Computed values

Pa2InC (space group P63/mmc)
functional: r²SCAN
formation enthalpy: -0.34 eV/atom

zinc tungstate (space group P6_3mc)
functional: PBE
density: 3.28 g cm⁻³
signed distance to the hull of all other phases (positive above): -40 meV/atom
crystal binding energy relative to isolated atoms: 5.63 eV/atom
experiment: ZnWO4 (P2/c): density = 7.87 g/cm³

La2Ni2InH5 (space group P4/mbm)
functional: r²SCAN
V/N: 13.2 A^3/atom

Zr2Ti (space group P-62m)
functional: r²SCAN
magnetization M: 0.00 μB per atom

Ba4Fe3ZrO12 (space group Im-3)
functional: r²SCAN
formation enthalpy: -2.55 eV/atom

Zr3Pt3BeSi2 (space group P-62m), no spin
functional: r²SCAN
bulk modulus: 193 GPa

copper germanium selenide (space group Cc)
functional: PBE
V/N: 22.3 A^3/atom
experiment: volume = 21.48 Å³/atom (293 K, diffraction)

Na2CaAl6 (space group P-3m1)
functional: r²SCAN
magnetization M: 0.00 μB per atom

LuZrTaO6 (space group Pmn21)
functional: HSE06
calculated smallest direct gap: 5.32 eV

GdMgAu (space group P-62m)
functional: PBE
max. atomic moment: 7.01 μB
saturation magnetization: 0.00 T
unsigned degree of spin polarisation at E_F: 0.0 %
energy by which FM order is favored over the best competing order: -8 meV per magnetic atom

Ba2VO4 (space group I4/mmm)
functional: HSE06
max. atomic moment: 0.77 μB
saturation magnetization: 0.00 T
energy by which FM order is favored over the best competing order: -45 meV per magnetic atom

brownmillerite dicalcium ferrite
functional: r2SCAN+U
max. atomic moment: 3.89 μB
saturation magnetization: 0.00 T
energy by which FM order is favored over the best competing order: -234 meV per magnetic atom
experiment: ordered moment = 4.5 μB (for Fe, 4.2 K)

PmPd6Bi (space group Fm-3m), wavelength: 633, thickness: 10
functional: PBEsol
lowest principal plasma energy: 3.28 eV
reflectivity R(λ = 633 nm): 48 %
LSPR quality factor −ε′/ε″ (λ = 633 nm): 0.00
CIELAB L*: 75
CIELAB red–green component: 2
b*: -3

La2RhAsTe (space group P6_3/mmc)
functional: PBE
V/N: 27.2 A^3/atom

Li6CS (space group P4/mmm)
functional: r2SCAN+rVV10
magnetization M: 0.00 μB per atom

Os2IrAl5 (space group P4/mmm), no spin
functional: r²SCAN
modulus of rigidity: 70 GPa
Young's modulus: 188 GPa

GdTiMoN4 (space group Cmc2_1)
functional: r²SCAN
modulus of rigidity: 138 GPa
Young's modulus: 337 GPa

ScFe2B2 (space group I4/mmm)
functional: r²SCAN
V/N: 10.4 A^3/atom

CsCu2I2Br (space group Cmcm)
functional: r2SCAN+rVV10
magnetization M: 0.00 μB per atom

AgGaSnSe4 (space group I-4)
functional: r2SCAN+rVV10
formation enthalpy: -0.47 eV/atom

FeMo2O4 (space group C2/m)
functional: r2SCAN+U
max. atomic moment: 3.40 μB
saturation magnetization: 0.00 T
energy by which FM order is favored over the best competing order: -80 meV per magnetic atom

BaNi4O8 (space group P-3m1)
functional: r2SCAN+U
density: 4.85 g cm⁻³
signed distance to the hull of all other phases (positive above): 72 meV/atom

Li2NiCu5 (space group F222)
functional: r²SCAN
formation enthalpy: 0.01 eV/atom

PdF2-type zinc fluoride
functional: G0W0 with spin-orbit coupling
calculated band gap E_g: 7.79 eV
experiment: ZnF2 (P42/mnm): band gap = 7.0 eV

Li4Fe6O11 (space group C2/m)
functional: r²SCAN
max. atomic moment: 3.80 μB
saturation magnetization: 0.00 T
energy by which FM order is favored over the best competing order: -228 meV per magnetic atom

Cs2KAlF6 (space group R-3m)
functional: r²SCAN
magnetization M: 0.00 μB per atom

Sc3NbH8 (space group Pm-3m)
functional: r²SCAN
V/N: 8.6 A^3/atom

LiCoAs (space group P-62m)
functional: r²SCAN
density: 5.89 g cm⁻³
crystal binding energy relative to isolated atoms: 3.43 eV/atom
density of states at the Fermi level: 0.407 per eV per atom

Y2PdGe6 (space group Amm2)
functional: r²SCAN
formation enthalpy: -0.53 eV/atom

BiCrO3 (space group R-3)
functional: r2SCAN+U
magnetization M: 0.00 μB per atom
experiment: BiCrO3 (C2/c): saturation moment per atom = 0.01 μB (in a saturating field, approximate weak net moment of antiferromagnet, below 120 K)

Na3VO4 (space group Pmn21), no spin
functional: r²SCAN
calculated smallest direct gap: 4.55 eV

La4Ni7Sn8 (space group P-42m)
functional: r²SCAN
density: 7.88 g cm⁻³
signed distance to the hull of all other phases (positive above): 23 meV/atom
crystal binding energy relative to isolated atoms: 4.50 eV/atom
density of states at the Fermi level: 0.59 per eV per atom